Computed values

Task: estimate the vdW-DF-cx result for TiWNiCu [P4mm] (remark: doubtful: it includes the strain energy of another functional's geometry).
Answer: ΔH$_{f}$ 0.0 eV/atom

In experiments on TiGe2 (Fddd), the volume is 15.97 Å³/atom (diffraction).
Task: estimate the SG4 result for TiGe2 [P21/m].
Answer: V/N 16 Å³ per atom

Q: What does MS0 give for a zirconium-on-titanium substitution (ZrTi) (site 2 of 2) in tetragonal titanium gallium carbide (Ti$_{8}$GaC$_{4}$) [I4/m, No. 87] (4.17% Zr substitution)?
A: The mean density of states in a window of roughly ±0.4 eV centred on E$_{F}$ is 0.554 states/eV per atom.

Q: What does PBEsol give for cubic tantalum aluminum carbide (Ta$_{3}$Al$_{2}$C) [P4$_{1}$32, No. 213]?
A: The ΔH$_{f}$ is -0.5 eV/atom.

Task: estimate the SevenNet-0 (machine-learned potential) result for orthorhombic Bi$_{3}$SbSeTe$_{5}$ [Imm2, No. 44].
Answer: V/N 33 Å³ per atom

Q: What does PBEsol give for a (110)-oriented surface of monoclinic scandium niobium oxide (ScNbO$_{4}$) [C2/c, No. 15] (slab thickness = 9.0 Å)?
A: The surface energy γ is 0.9 J m⁻².

Task: estimate the PET-OMat-S (machine-learned potential) result for orthorhombic intermetallic Cs$_{2}$MgSn [Cmcm, No. 63].
Answer: V/N 49 Å³ per atom

Q: What does r2SCAN give for the (010) Sr$_{2}$LuNbO$_{6}$ double perovskite surface (slab thickness = 11.6 Å)?
A: The ionization energy is 5.8 eV.

Task: estimate the WC result for tetragonal niobium germanide (Nb$_{3}$Ge$_{2}$) [P4/mbm, No. 127].
Answer: mean density of states in a window of roughly ±0.4 eV centred on E$_{F}$ 0.586 states/eV per atom

Task: estimate the PBEsol result for Ni2HfGe2 [I4/mmm].
Answer: ΔH$_{f}$ -0.5 eV/atom

Task: estimate the r²SCAN+SOC result for the (110) orthorhombic intermetallic PtCu surface [Pmc2$_{1}$, No. 26] (slab thickness = 11.4 Å).
Answer: mean density of states in a window of roughly ±0.2 eV centred on E$_{F}$ 0.739 states/eV per atom

Task: estimate the r²SCAN+D3(BJ)-ATM result for a scandium-on-hafnium substitution (ScHf) in trigonal hafnium niobium tungsten carbide (HfNbWC$_{3}$) [P3m1, No. 156] (substitution level 1/4).
Answer: mean density of states in a window of roughly ±0.4 eV centred on E$_{F}$ 0.259 states/eV per atom

Task: estimate the HISS result for a sheet of trigonal tin nickel fluoride (Sn$_{2}$NiF$_{6}$) [P$\bar{3}$, No. 147] (2L).
Answer: ionization energy 8.0 eV

Q: What does HSE06 give for a neutral oxygen vacancy (VO) (site 3 of 8) in monoclinic Na$_{2}$Te$_{3}$Mo$_{3}$O$_{16}$ [C2, No. 5] (24-atom supercell) (remark: doubtful: the result may have an error that comes from the set-up or the analysis)?
A: The largest local magnetic moment (spin contribution) is 0.508 μB.

Task: estimate the HSE06 result for the (101) tetragonal Nb$_{5}$SiAs$_{2}$ surface [I4/mcm, No. 140] (slab thickness = 11.4 Å).
Answer: calculated electronic band gap 0.0 eV

Task: estimate the optPBE-vdW result for the (10-10) surface of Zr3O [R-3c] (6.5 Å film) (remark: doubtful: it includes the strain energy of another functional's geometry).
Answer: surface energy γ 1.9 J m⁻²

Task: estimate the PET-OMAD-S (machine-learned potential) result for monoclinic intermetallic La$_{2}$Pd$_{2}$Au$_{3}$ [C2/m, No. 12].
Answer: V/N 21 Å³ per atom

Q: What does PBEsol give for tetragonal Ru$_{3}$GeSi$_{2}$ [P4/mmm, No. 123]?
A: The V/N is 13 Å³ per atom.

Task: estimate the MS2 result for triclinic InGa$_{3}$Al$_{2}$As$_{2}$Sb$_{4}$ [P1, No. 1] (remark: doubtful: it includes the strain energy of another functional's geometry).
Answer: ΔH$_{f}$ -0.2 eV/atom

Task: estimate the r2SCAN result for the (10$\bar{1}$0) ε-TaN surface [P$\bar{6}$2m, No. 189] (slab thickness = 7.5 Å).
Answer: average nearest-neighbor distance 2.087 Å, slab thickness between the outermost nuclei 5.639 Å and smallest interatomic separation 2.048 Å

Task: estimate the HSE06 result for a neutral tellurium-site vacancy (site 2 of 4) in Cd6SSeTe4 [Cm] (calculated in a cell of 24 atoms).
Answer: calculated largest eigenvalue gap in the neighborhood of the Fermi level 1.428 eV and calculated HOMO-LUMO energy gap ΔE$_{HL}$ 1.428 eV

Task: estimate the HSE06 result for Y2SnC [P63/mmc].
Answer: mean density of states in a window of roughly ±0.2 eV centred on E$_{F}$ 0.243 states/eV per atom

Task: estimate the PBEsol result for monoclinic calcium iridium germanide (Ca$_{3}$Ir$_{2}$Ge$_{4}$) [C2/m, No. 12].
Answer: mean density of states in a window of roughly ±0.4 eV centred on E$_{F}$ 0.417 states/eV per atom

Task: estimate the HSE06 result for a (101)-oriented surface of tetragonal niobium gallium antimonide (Nb$_{4}$GaSb$_{2}$) [I4/mcm, No. 140] (slab thickness = 4.5 Å) (remark: doubtful: it includes the strain energy of another functional's geometry).
Answer: surface energy γ 1.6 J m⁻²

Task: estimate the PBEsol result for a neutral gold vacancy (VAu) in tetragonal silver gold indium antimonide (AgAu$_{2}$InSb$_{2}$) [P$\bar{4}$m2, No. 115] (24-atom supercell).
Answer: mean density of states in a window of roughly ±0.4 eV centred on E$_{F}$ 0.393 states/eV per atom

Q: What does LDA give for hollandite-type KCr$_{4}$O$_{8}$?
A: The mean density of states in a window of roughly ±0.4 eV centred on E$_{F}$ is 0.354 states/eV per atom, the spin polarisation of the electronic states near the Fermi level is 99.69 % and the largest local magnetic moment (spin contribution) is 2.388 μB.

Q: What does r²SCAN+rVV10 give for the (001) surface of La2Ni3Si2 [C2/m] (17.8 Å film)?
A: The work function φ is 3.7 eV.

Task: estimate the revTPSS result for a neutral lead vacancy (VPb) (site 2 of 2) in rhombohedral ordered Cs$_{0.5}$Na$_{0.5}$PbBr$_{3}$ [R3, No. 146] (vs. pure elements, 40 atoms/cell) (remark: doubtful: it includes the strain energy of another functional's geometry).
Answer: formation enthalpy 3.6 eV

Q: What does BEEF-vdW give for a neutral Pt vacancy (site 4 of 4) in HfPt4Se9Te [P3m1] (45-atom cell)?
A: The mean density of states in a window of roughly ±0.4 eV centred on E$_{F}$ is 0.332 states/eV per atom.

Task: estimate the BEEF-vdW result for the (100) tetragonal intermetallic SrMg$_{2}$InSn surface [I4mm, No. 107] (slab thickness = 11.7 Å).
Answer: mean density of states in a window of roughly ±0.2 eV centred on E$_{F}$ 0.336 states/eV per atom

Q: What does r2SCAN give for a nickel-on-platinum substitution (NiPt) in orthorhombic intermetallic Mg$_{5}$Rh$_{2}$Pt [Pbam, No. 55] (substitution level 1/4)?
A: The unit cell dimension a is 5.496 Å, the cell parameter along the b axis is 10.75 Å, the lattice constant c is 4.361 Å, the average distance from the dopant site to its 8 nearest neighbors is 2.629 Å and the relative change in volume per atom is -0.686 %.

Q: What does HSE06 give for orthorhombic intermetallic PtAu$_{3}$ [Pmm2, No. 25]?
A: The mean density of states in a window of roughly ±0.4 eV centred on E$_{F}$ is 0.309 states/eV per atom.